{"compound": "HgBeSe2", "space_group": "Pna21", "system": "Be vacancy", "method": "r2SCAN with HSE06 band edges", "(2+/0) thermodynamic transition level above the valence band edge [eV]": 0.40, "(2+/0) thermodynamic transition level below the conduction band edge [eV]": 1.51, "(−/2−) thermodynamic transition level above the valence band edge [eV]": 0.78, "(−/2−) thermodynamic transition level below the conduction band edge [eV]": 1.14}
{"compound": "(111) Nb3Rh surface", "space_group": "Pm-3n", "system": "Rh-terminated, with 3 Nb beneath", "method": "r²SCAN", "electron work function [eV]": 3.8}
{"compound": "BaY2O4", "space_group": "Pnma", "system": "Ba-on-Y antisite, site 4c at 0.07 0.25 0.39", "method": "r2SCAN with HSE06 band edges", "remark": "further charges may be stable", "(0/−) thermodynamic transition level above the valence band edge [eV]": 1.07, "(0/−) thermodynamic transition level below the conduction band edge [eV]": 3.77}
{"compound": "SnGe2Si", "space_group": "I-42d", "system": "(001) surface, ending in SnSi over 2 Ge, from the bulk band edges", "method": "r²SCAN", "conduction band minimum below the vacuum level [eV]": 3.8}
{"compound": "(110) Ba2Cu3P4 surface", "space_group": "Ibam", "system": "P-terminated, with Ba beneath", "method": "r²SCAN", "P surface-atom displacement along the outward normal, referenced to the slab center [angstrom]": -0.20}
{"compound": "Cd3SeS2", "space_group": "Fdd2", "system": "vacant Cd site, site 16b at 0.01 0.08 0.5", "method": "r2SCAN+rVV10 with HSE06 band edges", "remark": "further charges may be stable", "zero-phonon line energy E_ZPL for capture of an electron by the defect with charge -1 [eV]": 0.80, "lattice reorganization energy λ (e⁻ capture, initial q = -1) [eV]": 0.53, "mean phonon energy of the q → q − 1 electron-capture transition with q = -1 [meV]": 16, "Huang–Rhys factor S (lower bound, electron capture, q = -1)": 33.5, "classical energy barrier to non-radiative electron capture by the defect in charge state -1 [eV]": 0.03}
{"compound": "(010) Mg3Nb2O8 surface", "space_group": "Cmce", "system": "terminated by half a plane of MgO2, with 2 O beneath, from the bulk band edges", "method": "HSE06", "ionization potential [eV]": 8.5}
{"compound": "bixbyite In2O3", "system": "oxygen–indium divacancy", "method": "HSE06", "remark": "the host may rearrange around v_In–v_O(+3); the host may rearrange around v_In(+1)", "Eb for Va_{In}⁺ + Va_{O}²⁺ → (Va_{In}-Va_{O})³⁺ (positive = bound) [eV]": 0.83}
{"compound": "(100) KPrF4 surface", "space_group": "Pnma", "system": "terminated by half a plane of F, with 2 F and F beneath", "method": "r²SCAN", "remark": "4f levels left out", "energy of occupied surface states above the valence band maximum [eV]": 0.49, "lowest empty surface level below the bottom of the conduction band [eV]": 1.10, "isotropic part of the surface stress tensor (positive for tension) [N/m]": 0.8}
{"compound": "CaTe2", "space_group": "Pa-3", "system": "O on the Te site", "method": "r2SCAN+rVV10 with HSE06 band edges", "number of unpaired electrons in the 0 charge state": 0.00, "number of unpaired electrons in the -1 charge state": 1, "number of unpaired electrons in the -2 charge state": 0.00}
{"compound": "(001) Ag6BiF12 surface", "space_group": "P-1", "system": "F-terminated, with Ag and F beneath, from the bulk band edges", "method": "HSE06", "conduction band minimum below the vacuum level [eV]": 5.8}
{"compound": "(101) NdNi2Si2 surface", "space_group": "I4/mmm", "system": "Si-terminated, with Ni beneath", "method": "r²SCAN", "Si surface-atom displacement along the outward normal, referenced to the slab center [angstrom]": -0.04}
{"compound": "Nb3Al2N", "space_group": "P4132", "system": "neutral Al vacancy, Al-rich", "method": "r²SCAN", "unrelaxed E_form [eV]": 2.78, "change in net magnetisation [Bohr magnetons]": 0.0}
{"compound": "rock-salt KH", "system": "native H interstitial", "method": "r2SCAN with HSE06 band edges", "remark": "further charges may be stable", "zero-phonon line for hole capture in charge state -1 [eV]": 2.93, "Franck-Condon shift dFC for capture of a hole by a center of charge -1 [eV]": 1.71, "luminescence peak if a centre of charge -1 captures a hole radiatively [eV]": 1.22, "photoluminescence linewidth at 300 K for recombination of a valence-band hole with the defect in charge state -1 [eV]": 0.78}
{"compound": "(103) Sr3Cu2Sc2O5S2 surface", "space_group": "I4/mmm", "system": "Sr-terminated, with CuO (out of CuScO2) and S beneath, from the bulk band edges", "method": "r²SCAN", "ionization potential [eV]": 2.9}
{"compound": "zinc-blende SiGe", "space_group": "F-43m", "system": "vacancy of Ge next to a vacancy of Si, an ordered alloy", "method": "r²SCAN", "remark": "v_Ge–v_Si(0) can rearrange into a lower defect; v_Ge–v_Si can rearrange into a lower defect; v_Ge(0) can rearrange into a lower defect", "Eb for Va_{Ge}⁰ + Va_{Si}⁰ → (Va_{Ge}-Va_{Si})⁰ (positive = bound) [eV]": 1.84}
{"compound": "YMg2Cu9", "space_group": "P63/mmc", "system": "dilute Si impurity", "method": "r²SCAN", "remark": "it replaces Cu; with a chemical potential of -0.1 eV for the replaced atom", "impurity solution energy relative to its pure element [eV]": -0.82}
{"compound": "MoCo3Al2", "space_group": "P4/mmm", "system": "(100) surface, ending in half a plane of Co over MoAl2", "method": "r²SCAN", "mean E_surf [J/m^2]": 3.10, "mean surface stress (fxx + fyy)/2 (tension positive) [N/m]": 2.2}
{"compound": "C-type Y2O3", "system": "complex formed by Hf on the Y site and Ca on the Y site", "method": "PBE0", "Eb for Ca_{Y}⁰ + Hf_{Y}⁺ → (Ca_{Y}-Hf_{Y})⁺ (positive = bound) [eV]": 0.17, "Eb for Ca_{Y}⁻ + Hf_{Y}⁺ → (Ca_{Y}-Hf_{Y})⁰ (positive = bound) [eV]": 0.37, "Eb for Ca_{Y}⁻ + Hf_{Y}⁰ → (Ca_{Y}-Hf_{Y})⁻ (positive = bound) [eV]": 0.15}
{"compound": "(11-20) LaMgPt surface", "space_group": "P-62m", "system": "terminated by 2 Mg, with 3 Pt beneath and, on the other side, Mg-terminated, with 2 La beneath", "method": "r²SCAN", "mean E_surf [J/m^2]": 0.92, "mean surface stress (fxx + fyy)/2 (tension positive) [N/m]": 1.1}
{"compound": "(110) ordered GeSe0.5S0.5 surface", "space_group": "Pmc21", "system": "SeS-terminated, with Ge beneath, from the bulk band edges", "method": "r2SCAN+rVV10", "ionization potential [eV]": 5.5, "experiment": "GeSe0.5S0.5 (alloy, Pnma): ionisation energy = 5.6 eV (XPS)"}
{"compound": "(010) GdAu surface", "space_group": "Cmcm", "system": "Gd-terminated, with Au beneath", "method": "r²SCAN", "isotropic part of the surface stress tensor (positive for tension) [N/m]": 0.7}
{"compound": "cubic BAs", "space_group": "F-43m", "system": "vacancy of As next to a vacancy of B", "method": "r²SCAN", "remark": "v_As–v_B can rearrange into a lower defect; v_As(-1) can rearrange into a lower defect", "Eb for Va_{As}⁻ + Va_{B}²⁻ → (Va_{As}-Va_{B})³⁻ (positive = bound) [eV]": 1.65}
{"compound": "(100) TiSe3 surface", "space_group": "P21/m", "system": "Se-terminated, with Se and Ti beneath, from the bulk band edges", "method": "r2SCAN+rVV10", "conduction band minimum below the vacuum level [eV]": 4.6}